First-principles data

## Li2TaAsO6 in R-3, rhombohedral, in the Li2TaNbO6 lattice
PBEsol results
mean electron mass: 0.59 electron masses

## gold, (001) in-plane biaxial strain of -2.25%
PET-OMat-S (machine-learned potential) results
energy relative to the unstrained cell: 0.935 meV/atom
mean in-plane stress, positive in tension: -0.459 GPa

## Mn4BO7 in P63, hexagonal
r2SCAN results
calculated gap between filled and empty bands at the mesh's k-points, which can be wider than the band gap (0 if under 0.1 eV): 0.00 eV

## WMo intermetallic in Cmmm, orthorhombic, (001) in-plane biaxial strain of -2.4%
MACE-MPA-0 (machine-learned potential) results
energy relative to the unstrained cell: 32.34 meV/atom
mean in-plane stress, positive in tension: -14.44 GPa

## AgCu intermetallic in P4/mmm, tetragonal, under uniaxial strain of -3% in the [001] direction
PBEsol results
density of states within about 0.2 eV of the Fermi level: 0.293 states/eV per atom
mean Fermi velocity: 10.15 10⁵ m/s

## AgSn2 intermetallic in I4/mmm, tetragonal
PBEsol results
energy of formation: 0.0 eV per atom

## InGaP2 in P3m1, +4.5% shear strain between [11-20] and [1-100]
GW (G₀W₀@PBE) results
calculated band gap: 1.2 eV
experiment: unstrained Ga0.5In0.5P (alloy, F-43m): band gap 1.9 eV (298 K, direct, random alloy (disordered Ga/In))

## titanium aluminum oxide (Ti2AlO4) in Fd-3m, cubic, at 6 GPa
PBE results
calculated band gap: 0.0 eV

## cubic zinc(II) sulfide
MACE-MPA-0+D3(BJ) (machine-learned potential) results
energy of formation: -0.9 eV per atom
experiment: formation enthalpy -206 kJ/mol (zincblende, 298.15 K)

## WN in P63mc
PBE results
density of states within about 0.2 eV of the Fermi level: 0.669 states/eV per atom
mean Fermi velocity: 4.011 10⁵ m/s

## CdZnMo2O8 in P2, +0.8% biaxial strain in the (100) plane
PBEsol results
volume: 12 Å³ per atom

## Hg2SSe in P3m1, trigonal
PET-OMAD-S (machine-learned potential) results
bulk modulus: 53 GPa

## copper rhodium selenide (CuRh2Se4) in Fd-3m, cubic
r2SCAN results
lattice constant a: 10.31 Å
density: 7.099 g/cm³
mean distance to the nearest neighbour: 2.420 Å
shortest distance from Rh to its first shell of neighbours: 2.487 Å
longest distance from Rh to its first shell of neighbours: 2.487 Å
experiment: a = 10.264 Å (cubic spinel, 300 K, powder XRD)

## InGaPAs in C2, C2 order
LDA results
volume: 23 Å³ per atom

## omega-titanium, under uniaxial strain of +0.5% in the [11-20] direction
PET-OMAD-S (machine-learned potential) results
energy relative to the unstrained cell: 0.170 meV/atom
uniaxial stress, positive in tension: 0.744 GPa

## TaW3S2Se6 in Pm, monoclinic, under uniaxial strain of +0.75% in the [001] direction
LDA results
volume: 19 Å³ per atom

## tungsten molybdenum sulfide (WMo3S8) in P-6m2, hexagonal
GFN1-xTB (tight binding) results
remark: doubtful: it relaxed to a cell whose proportions differ from the given one's by over 8%
bulk modulus: 56 GPa

## niobium tungsten molybdenum silicide (NbW2Mo2Si10) in Fmmm, orthorhombic, (100) in-plane biaxial strain of +1.6%
PBEsol results
volume: 14 Å³ per atom

## RuIr intermetallic in P-6m2, hexagonal, (10-10) in-plane biaxial strain of +1%
PBEsol results
volume: 14 Å³ per atom

## Zn2STe in R3m, +0.75% uniaxial strain along [0001]
HSE06 results
calculated smallest direct gap: 1.206 eV

## molybdenum boride (Mo3B) in Cmcm, orthorhombic
PBEsol results
volume: 13 Å³ per atom

## CuAlSSe in R3m, rhombohedral, (11-20) in-plane biaxial strain of -1.5%
PBE results
remark: doubtful: the gap is so narrow that the bands may be crossed or inverted
calculated band gap: 0.1 eV

## cubic ReO3 in Pm-3m, started as Pm-3m
MACE-MPA-0 (machine-learned potential) results
energy of formation: -1.8 eV per atom
experiment: formation enthalpy -605 kJ/mol (298 K)

## Ti2TaRu3 intermetallic in Cmmm, orthorhombic, sheared by +2.25% between the [001] and [100] axes
PBEsol results
energy relative to the unstrained cell: 2.276 meV/atom
shear stress: 2.211 GPa